{"formula": "AgRaSF", "sg": "No. 129", "case": "+3% [001] uniaxial strain", "xc": "TASK", "theoretical smallest direct gap [eV]": 2.439}
{"formula": "Au5AgSb", "sg": "P4/mmm", "case": "-1.5% biaxial strain in the (100) plane", "xc": "vdW-DF", "volume [Å³/atom]": 21}
{"formula": "CrNb3Zr2N6", "sg": "No. 156", "case": "↑↓↑↓ spin stacking of (0001) planes", "xc": "r²SCAN", "volume [Å³/atom]": 11}
{"formula": "silicon telluride (Si2Te3)", "sg": "No. 1", "xc": "r²SCAN", "density of states within about 0.2 eV of the Fermi level [states/eV per atom]": 0.317}
{"formula": "Cu3V", "sg": "No. 194", "xc": "OFR2", "remark": "not the ground state", "net moment [μB/atom]": 0.5}
{"formula": "SiH3BrClF", "sg": "No. 62", "xc": "r²SCAN+D3(BJ)", "energy of formation [eV/atom]": -0.6}
{"formula": "Bi2PtNiO8", "sg": "No. 10", "xc": "HSE06", "largest spin moment on one atom [μB]": 1.594}
{"formula": "CuRhMg5", "sg": "No. 123", "xc": "HSE06", "remark": "without LO-TO splitting", "top optical phonon [cm-1]": 311}
{"formula": "LaZr2Pb", "sg": "Cmcm", "case": "on the lattice of LaZr2Sn", "xc": "PBEsol", "density of states within about 0.2 eV of the Fermi level [states/eV per atom]": 1.171, "shear modulus (Hill average) [GPa]": 20.87, "Young's modulus (Hill average) [GPa]": 56.93, "Poisson's ratio (Hill average)": 0.364, "longitudinal speed of sound in a polycrystal [km/s]": 3.443, "transverse speed of sound in a polycrystal [km/s]": 1.591}
{"formula": "Sn2Pb2SSe3", "sg": "P3m1", "case": "at 1.5 GPa", "xc": "evGW0@r²SCAN", "theoretical band gap [eV]": 1.0}
{"formula": "C6H10O3", "sg": "P32", "case": "at 6 GPa", "xc": "r²SCAN+D3(BJ)", "volume [Å³/atom]": 7, "experiment": "C6H10O3 (P32) at ambient pressure: volume = 8.81 Å³/atom (180 K, diffraction)"}
{"formula": "ScPt5Sb", "sg": "P4/mmm", "case": "at 3 GPa", "xc": "r²SCAN", "change in volume [%]": -1.490}
{"formula": "ReV2S3Se3", "sg": "No. 8", "xc": "SOGGA", "net moment [μB/atom]": 0.1}
{"formula": "Al4Te3Se3", "sg": "No. 8", "xc": "MACE-MPA-0 (machine-learned potential)", "volume [Å³/atom]": 31}
{"formula": "C22H14N2", "sg": "No. 14", "xc": "PET-MAD-S 1.6+D3(BJ) (machine-learned potential)", "volume [Å³/atom]": 9, "experiment": "volume = 9.59 Å³/atom (293 K, diffraction)"}
{"formula": "Ca2Sc3Se6", "sg": "C2/m", "xc": "HISS", "density of states within about 0.4 eV of the Fermi level [states/eV per atom]": 0.271}
{"formula": "VNbSSe3", "sg": "No. 156", "xc": "LDA", "net moment [μB/atom]": 0.0}
{"formula": "Ni5PdTe6Se2", "sg": "No. 160", "case": "at a pressure of 0.5 GPa", "xc": "PBEsol+DMFT", "largest lasting moment of a d shell in the paramagnet [μB]": 0.125, "largest instantaneous moment of a d shell [μB]": 1.038, "mass enhancement of the quasiparticles": 1.236}
{"formula": "FeLiS2", "sg": "No. 141", "xc": "PBEsol", "density [g/cm³]": 3.692, "mean distance to the nearest neighbour [Å]": 2.286, "lattice constant a [Å]": 4.767, "lattice constant c [Å]": 10.05, "mean distance from the S site to its 6 nearest neighbours [Å]": 2.436}
{"formula": "Ir3Mo", "sg": "No. 63", "xc": "SevenNet-l3i5 (machine-learned potential)", "volume [Å³/atom]": 15, "experiment": "Ir3Mo (P63/mmc): volume = 14.29 Å³/atom (diffraction)"}
{"formula": "Ni2Np", "sg": "No. 166", "xc": "PBEsol+SOC", "net moment [μB/atom]": 0.0, "experiment": "Ni2Np (Laves phase, Fd-3m): saturation moment per atom = 0.367 μB (polycrystal, 5 K, extrapolated to saturation)"}
{"formula": "PdFe3Mn4", "sg": "No. 69", "xc": "PBEsol", "volume [Å³/atom]": 12}
{"formula": "HZO (HfZrO4)", "sg": "No. 88", "case": "ε_biax = +1% in the (001) plane, all other strains zero", "xc": "r²SCAN", "energy relative to the unstrained cell [meV/atom]": 3.849, "mean in-plane stress, positive in tension [GPa]": 6.044}
{"formula": "MnS6F2", "sg": "No. 12", "case": "ferromagnetic order", "xc": "BEEF-vdW", "remark": "doubtful: it includes the strain energy of another functional's geometry", "energy of formation [eV/atom]": -0.7}